When a neutral O interstitial in HfNbCN in R3m (28-atom cell, from the pure elements) is calculated with SCAN (remark: doubtful: it includes the strain energy of another functional's geometry), the defect formation enthalpy ΔHf is 0.20 eV.
When ScAlO3 in R-3c is calculated with DFT (PBE) (remark: doubtful: the cell is unstable against strain in DFT), the elastic modulus C11 is 212.2 GPa, the elastic modulus C12 is 356.8 GPa, the elastic modulus C13 is 83.73 GPa, the elastic modulus C33 is 301.9 GPa and the elastic modulus C44 is 95.93 GPa.
When the gamma-TiAl(110) surface (film 8.0 angstroms in thickness) is calculated with DFT (PBEsol), the DOS within ~0.2 eV of EF is 1.114 states/eV per atom.
When a sheet of orthorhombic WTe2 (N = 2 layers) is calculated with PBE+D3(BJ) (remark: doubtful: the result may have an error that comes from the set-up or the analysis), the vacuum work function is 4.39 eV. Experimentally, WTe2 (Pmn21) has a work function of 4.9 eV ((001) face, laser ARPES).
When PdAg3 in P-6m2 is calculated with DFT (PBEsol), the cell length a is 2.815 Å, the lattice constant c is 9.359 Å, the calculated density is 11.12 g cm⁻³, the avg. NN distance rNN is 2.811 Å and the minimum distance between any two atoms is 2.809 Å.
We ran r²SCAN+rVV10 on a sheet of CdI2-type HfS2 (N = 2 layers) and found that its ionisation energy is 6.66 eV.
We ran HSE06 hybrid DFT on the zircon-type ThSiO4(110) surface (film 7.6 angstroms in thickness) and found that its computed bandgap energy is 5.67 eV.
We ran DFT (PBE) on a neutral indium vacancy defect (Vac_In) in ordered GaAl0.5In0.5O3 in R3 (40 atoms/cell) and found that its net μ_spin per cell is 2.999 Bohr magnetons and its largest atomic spin magnetic moment is 0.424 Bohr magnetons.
When In3Cu5O4 in P2 is calculated with DFT (PBE), the minimum distance between any two atoms is 1.837 Å.
When the (010) surface of AgInSn in Cm (10.6 Å film) is calculated with PBE+D3(BJ), the vacuum work function is 4.04 eV.
When the ordered Sc0.5Al0.5N(11-20) surface in P3m1 (film 10.0 angstroms in thickness) is calculated with DFT (PBE), the CBM depth below vacuum is 2.09 eV.
When the (010) surface of Ti2SO in Imm2 (9.2 Å film) is calculated with DFT (PBEsol), the γ_surf is 1.87 J/m2.